Simulation summary

Fe3Sn [P6_3/mmc, #194] by PBEsol+SOC => total magnetic moment per atom 1.6 μB per atom [measured: net moment = 1.7 μB/atom (at 2 K, by SQUID magnetometry, on a single crystal)]
CrGa2S4 [P-3m1, #164] by r2SCAN-L => total magnetic moment per atom 0.5 μB per atom
W2Mo2Co [Cm, #8] by hybrid DFT (HSE06) => total magnetic moment per atom 0.5 μB per atom
Co5CuGa4 [P4/mmm] by hybrid DFT (HSE06) (remark: doubtful: the run may have ended in a false, metastable or unconverged electronic or spin state) => total magnetic moment per atom 0.6 μB per atom
CrMn2Ni [Fm-3m, #225], (110)-oriented surface, 4.0 Å thin film by DFT (r2SCAN) => total magnetic moment per atom 3.3 μB per atom
K2IrCl2Br4 [C2/m, #12], (001)-oriented surface, 5.8 Å thin film by TASK => total magnetic moment per atom 0.1 μB per atom
Na3ErCl6 [P2_1/c, #14], (010)-oriented surface, 3.6 Å thin film by DFT (PBEsol) => total magnetic moment per atom 0.3 μB per atom
HoTiGe [P4/nmm], (100) surface, 4.0 Å film by DFT (r2SCAN) => total magnetic moment per atom 1.7 μB per atom
Eu2O2S [P-3m1, #164], (10-11)-oriented surface, 11.9 Å thin film by DFT (r2SCAN) => total magnetic moment per atom 2.4 μB per atom
FeAu4, slab model of the (101) surface, thickness ≈ 8 Å, indexed as {551} in the underlying cubic cell, Hg substituted for the outermost Au by DFT (PBEsol) => total magnetic moment per atom 0.6 μB per atom
Co3CuAl4 [P2/m, #10], (110)-oriented surface, 4.6 Å thin film by DFT (r2SCAN) => total magnetic moment per atom 0.3 μB per atom
CeCoSb2 [P4/nmm, #129], (100)-oriented surface, 8.6 Å thin film by DFT (LDA) => total magnetic moment per atom 0.0 μB per atom